Computed values

GW (G0W0 from LDA) gives marcasite-type RuP2 in Pnnm (remark: doubtful: the step to a band edge, which was taken from another method's bands, may not hold here) a calculated band gap of 0.64 eV. Measurements on it find an optical gap of 0.8 eV (300 K, direct).
GGA-PBE gives Co3NiSi8 in C2/m (-0.5% biaxial strain in the (001) plane) a density of states within about 0.4 eV of the Fermi level of 0.264 states/eV per atom, an energy relative to the unstrained cell of 0.547 meV/atom and a mean in-plane stress, positive in tension of -1.360 GPa.
MACE-MPA-0 (machine-learned potential) gives Cu₂ScGaO₄ in P3̄m1 an energy of formation of -1.97 eV/atom.
GGA-PBE gives Fe2Pt3Ni3 in P4mm a density of states within about 0.2 eV of the Fermi level of 0.837 states/eV per atom, a spin polarisation near the Fermi level of -53.53 % and a largest spin moment on one atom of 3.066 μB.
GGA-PBEsol predicts that HfO₂ in P4₂/mnm (lattice parameters set to IrO₂ values) has a mean distance to the nearest neighbour of 1.947 Å and a mean distance from the Hf site to its 6 nearest neighbours of 1.983 Å.
GGA-PBEsol gives LiSrIn₃P₄ in P4̄3m a density of 4.021 g/cm³, a mean distance to the nearest neighbour of 2.562 Å, a lattice constant a of 6.149 Å and a mean distance from the Li site to its 4 nearest neighbours of 2.477 Å.
PET-MAD-S 1.6 (machine-learned potential) gives ordered In₀.₂₅Ga₀.₂₅Al₀.₅N in P4̄m2 an energy of formation of -0.97 eV/atom.
GGA-PBE predicts that HfSSe in R3m (+1% [11̄00] uniaxial strain) has a mean electron mass of 0.28 m_e.
PBE+D3 predicts that Li₄CTe₆O in P6̄2m has an energy of formation of -0.23 eV/atom.
HSE06@PBE gives B1 ZnO a calculated smallest direct gap of 3.587 eV. In the lab, ZnO (adamantine, P63mc) shows a band gap of 3.3 eV (300 K).
HSE06 hybrid DFT gives ordered TiS₁.₅Se₀.₅ in P3m1 a calculated band gap of 0.00 eV.
GGA-PBE gives K₂MgCrF₆ in I4/mmm (pressurized to 10 GPa) a largest spin moment on one atom of 3.669 μB.
GGA-PBEsol gives cubic perovskite PbSnO3 in Pm-3m (at 6 GPa) a volume of 13.1 Å³/atom. When PbSnO3 (Fd-3m) at ambient pressure is measured, the volume is 15.39 Å³/atom (diffraction).
SevenNet-l3i5 (machine-learned potential) gives MgGeP₂ in Pna2₁ a volume of 22.6 Å³/atom.
GGA-PBE gives Hf₃Si₃N₈ in Imm2 (lattice parameters set to Ge₃Si₃N₈ values) a mean distance to the nearest neighbour of 1.803 Å and a mean distance from the Hf site to its first shell of neighbours of 2.022 Å.
GGA-PBEsol gives KSrHfBiO₆ in F4̄3m a volume of 14.1 Å³/atom.
r2SCAN meta-GGA gives LiMnF₃ in R3̄ (remark: not the ground state; doubtful: it includes the strain energy of another functional's geometry) an energy relative to the Pccn structure of 14.84 meV/atom.
PBE+D3(BJ) gives Ti₃SSe₅ in P3m1 a density of states within about 0.2 eV of the Fermi level of 0.305 states/eV per atom.
GGA-PBE predicts that Ga3AlAs4 in R3m has a volume of 24.1 Å³/atom.
PBE+U gives La2FeAlO6 in Fm-3m a largest spin moment on one atom of 4.301 μB.
GGA-PBE predicts that Rb₂S₃ in Cmc2₁ has a volume of 32.1 Å³/atom. As measured, it has a volume of 30.28 Å³/atom (diffraction).
PBE+U gives EuNi₃C in Imma an energy of formation of -0.06 eV/atom.
GGA-PBEsol gives W2MoO9 in Cmmm a lattice constant a of 7.381 Å, a lattice constant b of 12.77 Å, a lattice constant c of 3.792 Å, a density of 5.647 g/cm³, a mean distance to the nearest neighbour of 1.897 Å and a shortest distance from O to its first shell of neighbours of 1.896 Å.
GGA-PBE gives ordered GaTe₀.₂₅Se₀.₅S₀.₂₅ in Cm a volume of 25.4 Å³/atom.